DFT results

At the AK13 level, Ag2SiS3 (space group C2/c) shows an effective mass of electrons of 0.31 m_0.
At the PBEsol level, Zr4N3 (space group I4/mmm, #139) shows a bulk modulus B_0 of 221 GPa.
At the PET-OMat-S (machine-learned potential) level, KZn4P3 (space group R-3m, #166) shows a formation energy per atom of -0.32 eV atom⁻¹.
According to PET-MAD-S 1.6 (machine-learned potential), chalcopyrite ZnSnAs2 (space group I-42d) (+1% biaxial strain in the (001) plane, other dimensions held) has an energy relative to the unstrained structure of 1.915 meV atom⁻¹ and an average in-plane normal stress (+ tensile, − compressive) of 1.208 GPa.
According to PBEsol, Sr4Sb2O (space group I4mm, #107) has an atomic volume of 29.7 Å^3/atom.
According to r2SCAN, PdZn5 (space group P-62m, #189) has a phonon contribution to the basal-plane electrical resistivity at 300 K of 7.296 μΩ cm, a ρ_c (phonon-limited, 300 K) of 5.578 μΩ cm, an electron-phonon mass enhancement parameter λ of 0.354 and a conduction-electron mean free path at 300 K of 14.13 nm.
According to LDA (VWN), W2TiMoTe8 (space group P3m1) has a DOS within ~0.4 eV of E_F of 0.295 states/eV per atom.
According to HSE06, Rb2TeO3 (space group P321, #150) (-1.5% biaxial strain in the (0001) plane) has a lowest zone-center optical phonon frequency (negative if imaginary) of 55.89 cm^-1.
At the PBEsol level, ZnAl6SnN8 (space group P-42m, #111) shows a calculated band gap of 1.89 eV.
At the PBEsol level, Cs2MgSnTe4 (space group I-42m, #121) shows an atomic volume of 37.7 Å^3/atom.
At the TM level, KMg4SbBi2 (space group P4/mmm, #123) (+2.4% uniaxial strain along [001]) shows an energy relative to the unstrained structure of 1.899 meV atom⁻¹ and an axial stress under uniaxial loading (tensile positive) of 0.856 GPa.
According to optB88-vdW, CdO (space group Fm-3m, #225) has an atomic volume of 13.5 Å^3/atom. In experiments on it, the volume is 12.95 Å³/atom (diffraction).
At the PET-OMat-S (machine-learned potential) level, GeSi2 (space group P-3m1) (at 0.5 GPa) shows an isotropic average of the lattice thermal conductivity tensor at 300 K of 64.48 W m-1 K-1, a lattice thermal conductivity perpendicular to the c axis at 300 K of 70.99 W m-1 K-1, a c-axis lattice thermal conductivity at 300 K of 51.48 W m-1 K-1 and a direction-averaged lattice contribution to the thermal conductivity at 300 K with every element isotopically pure of 74.20 W m-1 K-1.
According to PET-OMat-S (machine-learned potential), Hf4PdIn (space group P2/m, #10) has an atomic volume of 21.0 Å^3/atom.
According to SG4, Zn2Cu3Ge (space group R-3m) (on the lattice of Mg2Cu3Ge) has a DOS within ~0.2 eV of E_F of 0.290 states/eV per atom.
At the LDA level, AlPO4 (space group I-4, #82) shows a calculated smallest valence-to-conduction band gap at the same k-point of 5.710 eV.
According to r2SCAN, Hf2InN (space group R3m, #160) has an electrical resistivity at 300 K of 24.2 μΩ cm.
At the PBEsol level, Ba2AlNbO6 (space group Fm-3m, #225) (+1% uniaxial strain along [111]) shows a calculated smallest valence-to-conduction band gap at the same k-point of 3.053 eV.
At the r2SCAN level, Sr2Li2MgO2Se2 (space group I4/mmm, #139) (remark: without LO-TO splitting) shows a highest optical phonon frequency at Γ of 528 cm^-1.
At the PBEsol level, VFe4AlSi2 (space group R-3m, #166) shows a formation energy per atom of -0.63 eV atom⁻¹.
According to DD-r²SCANH, Ga2AlBAs4 (space group I-42m) (on the lattice of Ga2AlBP4) has a calculated smallest valence-to-conduction band gap at the same k-point of 1.556 eV.
According to r²SCAN+rVV10, Sr3NiO4 (space group R-3c, #167) has a magnetization M of 0.25 μB/atom.
At the r2SCAN level, CaZrPbO5 (space group P-1, #2) (-1.2% uniaxial strain along [100]) shows an energy relative to the unstrained structure of 0.886 meV atom⁻¹ and an axial stress under uniaxial loading (tensile positive) of -1.669 GPa.
According to mBEEF, TaVWRu (space group P4mm, #99) has an atomic volume of 14.8 Å^3/atom.